Calculations on RbTaF₆ (rubidium hexafluorotantalate) in R3̄, no. 148 with r²SCAN yield an average volume per atom of 16.3 Å^3/atom.

With r2SCAN+rVV10, we obtain for AsS (arsenic monosulfide) in Ccc2, no. 37 an average volume per atom of 23.8 Å^3/atom. In the lab, AsS (P21/c) shows a volume of 25.09 Å³/atom (293 K, diffraction).